DFT results

Crystal & Space group & observed & Functional & Remark & E$_{form}$ [eV per atom] \\
\hline
hexagonal NiYSb & P6$_3$/mmc, No. 194 & - & DFT-LDA & - & -0.9 \\
MgCuPtAl & F-43m & - & PET-OMat-S (machine-learned potential) & - & -0.6 \\
orthorhombic InPdHf & Cmcm, No. 63 & - & r2SCAN meta-GGA & - & -0.5 \\
Si4CGe3 & P3m1 & - & r2SCAN+rVV10 & - & 0.3 \\
rhombohedral GeTl$_2$Se$_2$O$_8$ & R$\bar{3}$m, No. 166 & - & SevenNet-l3i5 (machine-learned potential) & - & -0.8 \\
orthorhombic Ni$_3$Mo & Pmmm, No. 47 & - & BLYP & doubtful: it includes the strain energy of another functional's geometry & 0.0 \\
ZrCo3B & Pm-3m & - & DFT-LDA & - & -0.5 \\
monoclinic Cd$_3$ZnAs$_4$O$_{14}$ & C2, No. 5 & - & r2SCAN meta-GGA & - & -1.4 \\
CsRbS & P42/mmc & - & AM05 & - & -1.2 \\
V4Rh4Ga2BiSb & I-4 & - & r2SCAN meta-GGA & - & -0.3 \\
monoclinic GaInLi$_2$Se$_2$Te$_2$ & C2, No. 5 & - & r2SCAN+rVV10 & - & -0.9 \\
orthorhombic WHfO$_5$ & Amm2, No. 38 & - & optB88-vdW & doubtful: it includes the strain energy of another functional's geometry & -2.7 \\
tetragonal Zn$_2$Mg$_2$La & I4/mmm, No. 139 & - & HSE06 hybrid DFT & doubtful: it includes the strain energy of another functional's geometry & -0.3 \\
CaAl2S4 & I422 & - & revTPSS & - & -1.4 \\
CoSc2 & I4/mcm & formation enthalpy = -80.2 kJ/mol (give or take 0.02, by direct synthesis calorimetry) & SevenNet-0 (machine-learned potential) & - & -0.3 \\
Ti2Ru & P4/mmm & - & PET-OMAD-S (machine-learned potential) & - & -0.5 \\
monoclinic HgLi$_2$GeS$_2$Te$_2$ & C2, No. 5 & - & HSE06 hybrid DFT & - & -0.7 \\
NbRhPb & F-43m & - & PET-OMat-S (machine-learned potential) & - & -0.1 \\
monoclinic Ga$_3$In$_3$Sb$_2$As$_3$P & Cm, No. 8 & - & r2SCAN+D3(BJ)-ATM & - & -0.3 \\
monoclinic ZrVS$_3$Se & Cm, No. 8 & - & r2SCAN+D3(BJ)-ATM & - & -1.4 \\
orthorhombic Sn$_3$FeMn$_2$ & Cmmm, No. 65 & - & r2SCAN meta-GGA & doubtful & 0.0 \\
rhombohedral MgSc$_2$Se$_4$ & R3m, No. 160 & - & SevenNet-l3i5 (machine-learned potential) & - & -1.4 \\
monoclinic In$_4$PtPd$_3$ & Pm, No. 6 & - & PET-MAD-S 1.6 (machine-learned potential) & - & -0.6 \\
trigonal Sn$_4$Cd$_2$Se$_5$Te & P3m1, No. 156 & - & DFT (PBEsol) & - & -0.4 \\
KRb3I4Br2Cl2 & P1 & - & DFT (PBEsol) & - & -1.4 \\
Li2SnO3 & C2/c & - & MS0 & doubtful: it includes the strain energy of another functional's geometry & -2.0 \\
trigonal Y$_3$SbBi$_2$ & P$\bar{3}$m1, No. 164 & - & r2SCAN meta-GGA & - & -1.2 \\
trigonal Zn$_2$CdMg$_3$Se$_6$ & P3m1, No. 156 & - & DFT (PBEsol) & - & -0.9 \\
SnPb2S2I2 & C2/m & - & RPA@r2SCAN & - & -0.7 \\
Cs2Rb3KAt6 & Cm & - & N12 & - & -1.4 \\
orthorhombic Zr$_8$SeS$_3$ & Imm2, No. 44 & - & DFT (PBEsol) & - & -1.1 \\
orthorhombic AgK$_3$Cl$_4$ & Cmmm, No. 65 & - & DFT (PBEsol) & - & -1.6 \\